Within rVV10, barium iridium trioxide [Pm-3m] is found to have a net magnetic moment of 0.00 μB per atom. Experimentally, BaIrO3 (9-layer polytype, C2/m) has a saturation moment per atom of 0.006 μB (5 K, magnetisation).
Within revPBE, tongbaite (trichromium dicarbide) is found to have a net magnetic moment of 0.00 μB per atom.